orthorhombic TiGaSi in Cmcm (uniaxial [010] strain of -0.8%) was studied in r2SCAN+SOC, where its electronic density of states near the Fermi level (within about 0.2 eV) equals 0.480 states/eV per atom, its total energy per atom referenced to zero strain equals 0.485 meV atom⁻¹ and its uniaxial stress (+ tensile, − compressive) equals -1.278 GPa. cubic MnAl in Pm-3m was studied in WC, where its electronic density of states near the Fermi level (within about 0.2 eV) equals 1.168 states/eV per atom, its average Fermi velocity equals 2.408 10⁵ m/s, its spin polarisation of the electronic states near the Fermi level equals -62.21 % and its largest local magnetic moment (spin contribution) equals 1.975 Bohr magnetons. Experimentally, MnAl (τ, P4/mmm) has an ordered moment of 1.94 μB (for Mn). Within HSE, hexagonal BaGe₂Sn₃ in P6/mmm (remark: doubtful: the k-mesh, or the interpolation on it, may be too coarse) is found to have an electronic density of states near the Fermi level (within about 0.2 eV) of 0.509 states/eV per atom. InBi in P63mc was studied in HSE, where its electronic density of states near the Fermi level (within about 0.2 eV) equals 0.027 states/eV per atom. Within SCAN, tetragonal Au₄GaAl₃ in P4/mmm (with the lattice vectors of Rh₄GaAl₃) is found to have an electronic density of states near the Fermi level (within about 0.2 eV) of 0.270 states/eV per atom. trigonal HfCr₂SiC₄ in P3m1 was studied in GGA-PBEsol (remark: doubtful: the average over energy may be far from the value at the Fermi level itself, and can even change the other way), where its electronic density of states near the Fermi level (within about 0.2 eV) equals 0.488 states/eV per atom. rhombohedral Ta₂MoN₃ in R32 (uniaxial [0001] strain of +1%) was studied in WC, where its electronic density of states near the Fermi level (within about 0.2 eV) equals 0.398 states/eV per atom. orthorhombic HfZr₃N₄ in Pmmm was studied in SOGGA11, where its electronic density of states near the Fermi level (within about 0.2 eV) equals 0.309 states/eV per atom, its Voigt–Reuss–Hill shear modulus equals 176.2 GPa, its Young's modulus (Voigt–Reuss–Hill average) equals 433.2 GPa, its νH equals 0.230, its longitudinal sound velocity vl (polycrystalline) equals 7.479 km s⁻¹ and its transverse sound velocity vt of the polycrystalline aggregate equals 4.431 km s⁻¹. Within r²SCAN, tetragonal Hf₃TaC₄ in I4/mmm is found to have an electronic density of states near the Fermi level (within about 0.2 eV) of 0.177 states/eV per atom. Ca2Au2PSb in P3m1 (at 2 GPa) was studied in HSEsol+SOC, where its electronic density of states near the Fermi level (within about 0.2 eV) equals 0.023 states/eV per atom. TiPtZnIn in F-43m was studied in GGA-PBEsol (remark: doubtful: the average over energy may be far from the value at the Fermi level itself, and can even change the other way), where its electronic density of states near the Fermi level (within about 0.2 eV) equals 0.582 states/eV per atom. Within r²SCAN, Ni2C in P-62m (on the lattice of Ni2B) is found to have an electronic density of states near the Fermi level (within about 0.2 eV) of 0.386 states/eV per atom. Within r²SCAN, tetragonal In₄NP₂Sb in P-4m2 is found to have an electronic density of states near the Fermi level (within about 0.2 eV) of 0.089 states/eV per atom. B2 NiAl in Pm-3m (+2.25% shear deformation between [001] and [110]) was studied in r²SCAN, where its electronic density of states near the Fermi level (within about 0.2 eV) equals 0.406 states/eV per atom, its average Fermi velocity equals 7.120 10⁵ m/s, its total energy per atom referenced to zero strain equals 2.646 meV atom⁻¹ and its shear stress component equals 3.193 GPa. L12-ordered Fe₃Pt (-3% biaxial strain parallel to (111)) was studied in SCAN, where its electronic density of states near the Fermi level (within about 0.2 eV) equals 0.747 states/eV per atom, its average Fermi velocity equals 3.743 10⁵ m/s, its spin polarisation of the electronic states near the Fermi level equals -66.48 % and its largest local magnetic moment (spin contribution) equals 2.983 Bohr magnetons. As measured, unstrained Fe3Pt (Cu3Au type, Pm-3m) has an ordered moment of 2.7 μB (for Fe, 4.2 K, atomically ordered). Within GGA-PBEsol, orthorhombic Cu₂GeS₃ in Imm2 (uniaxial [010] strain of -0.75%) is found to have an electronic density of states near the Fermi level (within about 0.2 eV) of 0.099 states/eV per atom, a total energy per atom referenced to zero strain of 0.354 meV atom⁻¹ and a uniaxial stress (+ tensile, − compressive) of -0.826 GPa. Within r²SCAN, tetragonal ScCoFeGe₂ in I-4m2 (-0.75% biaxial strain parallel to (001)) is found to have an electronic density of states near the Fermi level (within about 0.2 eV) of 0.537 states/eV per atom, a total energy per atom referenced to zero strain of 1.406 meV atom⁻¹ and an avg. in-plane stress (+ = tension) of -1.949 GPa. Within LDA, V2MoFe in Fm-3m is found to have an electronic density of states near the Fermi level (within about 0.2 eV) of 0.595 states/eV per atom. Within HSE, tetragonal BaGa₂Sb in P4mm is found to have an electronic density of states near the Fermi level (within about 0.2 eV) of 0.304 states/eV per atom and an average Fermi velocity of 5.123 10⁵ m/s. Within OFR2, tetragonal IrWO₅ in I4mm is found to have an electronic density of states near the Fermi level (within about 0.2 eV) of 0.453 states/eV per atom, a spin polarisation of the electronic states near the Fermi level of -46.92 % and a largest local magnetic moment (spin contribution) of 1.263 Bohr magnetons. Within r²SCAN, tetragonal Y₃AgZn₂ in P4/mmm is found to have an electronic density of states near the Fermi level (within about 0.2 eV) of 0.771 states/eV per atom, an isotropically averaged Drude plasma energy of 3.687 eV, an intraband plasma frequency ωp (E ∥ ab) of 3.823 eV, an ωp ∥ c of 3.398 eV, a directionally averaged resistivity–mean free path product of 14.73 10⁻¹⁶ Ω m² and a ρ0λ within the basal plane of 13.98 10⁻¹⁶ Ω m². Within vdW-DF, LaAuSn in P63mc (-1% biaxial strain in the (0001) plane) (remark: doubtful: the average over energy may be far from the value at the Fermi level itself, and can even change the other way) is found to have an electronic density of states near the Fermi level (within about 0.2 eV) of 0.283 states/eV per atom. hexagonal NbPdSi in P-62m was studied in LDA, where its electronic density of states near the Fermi level (within about 0.2 eV) equals 0.850 states/eV per atom. rhombohedral Rh in R-3m was studied in r2SCAN+D3(BJ), where its electronic density of states near the Fermi level (within about 0.2 eV) equals 1.444 states/eV per atom, its average Fermi velocity equals 4.188 10⁵ m/s, its isotropically averaged Drude plasma energy equals 8.203 eV, its intraband plasma frequency ωp (E ∥ ab) equals 8.335 eV, its ωp ∥ c equals 7.931 eV and its directionally averaged resistivity–mean free path product equals 4.092 10⁻¹⁶ Ω m². In the lab, Rh (Fm-3m) shows a plasma energy of 4.16 eV (from infrared Drude fit, optical), a plasma energy of 5.19 eV (from infrared Drude fit, optical) and a product of resistivity and mean free path of 4.5 10⁻¹⁶ Ω m² (film, by Fuchs' model, Fuchs-Sondheimer fit of resistivity against thickness). Within r²SCAN, hexagonal ScAg₂Zn₃ in P6/mmm is found to have an electronic density of states near the Fermi level (within about 0.2 eV) of 0.448 states/eV per atom, an isotropically averaged Drude plasma energy of 4.898 eV, an intraband plasma frequency ωp (E ∥ ab) of 4.261 eV, an ωp ∥ c of 5.973 eV, a directionally averaged resistivity–mean free path product of 13.65 10⁻¹⁶ Ω m² and a ρ0λ within the basal plane of 16.29 10⁻¹⁶ Ω m². cubic ScRhNiCu in F-43m was studied in LAK (remark: doubtful: the average over energy may be far from the value at the Fermi level itself, and can even change the other way), where its electronic density of states near the Fermi level (within about 0.2 eV) equals 0.573 states/eV per atom. Within r²SCAN, Sr2Cu2Zn in Immm is found to have an electronic density of states near the Fermi level (within about 0.2 eV) of 0.474 states/eV per atom, an isotropically averaged Drude plasma energy of 4.061 eV and a directionally averaged resistivity–mean free path product of 18.23 10⁻¹⁶ Ω m². monoclinic TaVC in Cm was studied in r2SCAN+SOC, where its electronic density of states near the Fermi level (within about 0.2 eV) equals 0.418 states/eV per atom. Within HSE, tetragonal CuAg₂Al in I4/mmm (with the lattice vectors of CuAg₂In) is found to have an electronic density of states near the Fermi level (within about 0.2 eV) of 0.284 states/eV per atom and an average Fermi velocity of 12.77 10⁵ m/s. Within r²SCAN, rhombohedral SrPtSi₂ in R-3m is found to have an electronic density of states near the Fermi level (within about 0.2 eV) of 0.279 states/eV per atom, an average Fermi velocity of 7.433 10⁵ m/s, an isotropically averaged Drude plasma energy of 4.598 eV, an intraband plasma frequency ωp (E ∥ ab) of 5.124 eV, an ωp ∥ c of 3.302 eV and a directionally averaged resistivity–mean free path product of 18.59 10⁻¹⁶ Ω m². Within AM05, PdTe2 in P-3m1 (-2.25% uniaxial strain along [0001]) is found to have an electronic density of states near the Fermi level (within about 0.2 eV) of 0.497 states/eV per atom, an average Fermi velocity of 6.803 10⁵ m/s, a total energy per atom referenced to zero strain of 2.360 meV atom⁻¹ and a uniaxial stress (+ tensile, − compressive) of -1.182 GPa. hexagonal Ti₄GeC₂S in P-6m2 was studied in rMS-RPBEl, where its electronic density of states near the Fermi level (within about 0.2 eV) equals 0.388 states/eV per atom.